Calculated properties

platinum diarsenide (P-3m1) by PET-MAD-S 1.6 (machine-learned potential) (remark: doubtful: it includes the strain energy of another functional's geometry) -> heat of formation -0.2 eV per atom [observed: PtAs2 (Pa-3): formation enthalpy -175.7 kJ/mol (powder, 298 K, torsion effusion decomposition pressures)]
Ta2V2TiC5 (I4/mmm) by r2SCAN -> heat of formation -0.7 eV per atom
TiSn3S8 (R-3m) by LDA -> heat of formation -0.7 eV per atom
PbMgSeTe (R3m) by PBEsol -> heat of formation -0.7 eV per atom